Calculated properties

At the DFT (PBEsol) level, GaB4N3P2 (R3m) (+2% biaxial strain in the (0001) plane) shows an E_strain of 10.40 meV/atom and a mean biaxial stress (tension positive) of 8.879 GPa.

At the LAK level, BiPTa2O4Te4 (#8) shows a m_e* of 0.36 m_e.

According to DFT (PBEsol), NiPt (#166) (ε = +2.4% along [0001], all other strain components zero) has a near-Fermi-level density of states (DOS, window half-width ≈ 0.2 eV) of 1.510 states/eV per atom, a mean carrier speed at the Fermi energy of 3.306 10⁵ m/s, a spin polarization near the Fermi level of -68.21 %, a largest single-site spin moment (m_max) of 0.797 Bohr magnetons, an E_strain of 9.168 meV/atom and a uniaxial tensile stress (negative in compression) of 9.131 GPa. In the lab, unstrained Ni0.5Pt0.5 (alloy, Fm-3m) shows an ordered moment of 0.28 μB (for Ni, magnetic diffuse neutron scattering).

According to HSE06+D3(BJ), Ga2AlPAs2 (Pm) has a theoretical minimum direct band gap of 2.098 eV.

At the PBE+D3(BJ) level, Hf3ZrS5Se3 (Pm) (+4.5% uniaxial strain along [100], other dimensions held) shows a mean NN distance of 2.580 angstrom, a shortest Zr–neighbor distance in the first coordination shell of 2.558 angstrom and a maximum first-shell Zr–neighbour separation r_max of 2.737 angstrom.

According to SCAN, LaTeCl (#129) (ε = -3.6% along [110], all other strain components zero) has a m_e* of 0.41 m_e.

According to GFN1-xTB (tight binding), VSi5C6 (#115) (under uniaxial strain of +2.25% in the [001] direction) has a near-Fermi-level density of states (DOS, window half-width ≈ 0.4 eV) of 0.392 states/eV per atom, an E_strain of 3.259 meV/atom and a uniaxial tensile stress (negative in compression) of 4.120 GPa.

At the GLLB-SC level, a sheet of ordered In0.5Ga0.5S (uniaxial Δa/a_0 = +1% at fixed transverse dimensions, with a the shortest lattice vector) shows a theoretical minimum direct band gap of 3.152 eV.

At the DFT (PBE) level, BaSrZrSnO6 (#216) shows a ΔE_f of -2.69 eV/atom.

According to r²SCAN+D3(BJ), ordered MoS0.5Se1.5 (#10) has a unit-cell parameter a of 5.656 angstrom, a b lattice parameter of 3.268 angstrom, a cell length c of 12.87 angstrom, a calculated density of 6.436 g/cm^3, a mean NN distance of 2.462 angstrom and a β angle of the conventional unit cell of 90.48 °.

At the HSE06 hybrid DFT level, cubic strontium titanium trioxide (under uniaxial strain of +1.2% in the [110] direction) shows a theoretical electronic band gap of 3.27 eV. As measured, unstrained SrTiO3 (Pm-3m) has a band gap of 3.2 eV (298 K).

According to DFT (PBE), ε-FeSi (P213) (+1.6% uniaxial strain along [001]) has a lowest Γ-point phonon frequency excluding acoustic modes (imaginary reported as negative) of 202.6 cm-1.